Calculated properties

orthorhombic cesium lead bromide, (010) plane strained biaxially by -1% | DFT-r2SCAN | hole mass (harmonic mean over directions): 1.506 m_e | energy relative to the unstrained cell: 0.672 meV/atom | mean in-plane stress, positive in tension: -0.239 GPa [experiment: unstrained CsPbBr3 (Pnma): hole mass = 0.24 m_e (single crystal, angle-resolved photoelectron spectroscopy)]
Nb₃C₂N in Immm | LDA (VWN) | calculated band gap: 0.00 eV